Simulation summary

crystal, symmetry, case, theory, result, experiment
Na3VF6, P21/c, -, r2SCAN+U, density 3.15 g/cm³; energy above competing phases -21 meV/atom, "density = 3.09 g/cm³ (cryolite, powder)"
BaCaSi, Pnma, -, LAK, formation energy -0.45 eV/atom, -
Mn2NiBe, P4mm, -, r2SCAN+rVV10, formation energy -0.18 eV/atom, -
W5Si2B, I4/mcm, -, DFT (r2SCAN), density 15.15 g/cm³; energy above competing phases 72 meV/atom; cohesive energy 7.07 eV/atom; states at Fermi level 0.40 per eV per atom, -
CsSn, P4_2/nmc, "temperature: 300, doping: 20", scattering in proportion to the density of states in r2SCAN with spin-orbit coupling, "Seebeck coefficient with 10²⁰ electrons per cm³ at 300 K, with scattering in proportion to the density of states -133 μV/K; Seebeck coefficient with 10²⁰ holes per cm³ at 300 K, with scattering in proportion to the density of states 208 μV/K", -
NaYBr4, I41/a, -, optB86b-vdW, volume 29.3 Å³/atom, -
PaFe, Cmcm, -, DFT (r2SCAN), magnetic moment 0.00 μB/atom, -
RbMn2SbTe, I4mm, -, r2SCAN+rVV10, density 4.98 g/cm³; energy above competing phases -12 meV/atom; cohesive energy 3.26 eV/atom, -
LiFe5Pd2N2, I4/mmm, -, DFT (r2SCAN), density 7.70 g/cm³; energy above competing phases -14 meV/atom; cohesive energy 4.51 eV/atom; states at Fermi level 0.42 per eV per atom, -
SrP, P-62m, -, HSEsol, volume 27.6 Å³/atom, volume = 28.14 Å³/atom (diffraction)
Lu3Ir2, R-3, -, DFT (r2SCAN), volume 21.8 Å³/atom, -
Co2CrO6, P-31m, -, r2SCAN+rVV10, shear modulus 29 GPa; Young's modulus 78 GPa, -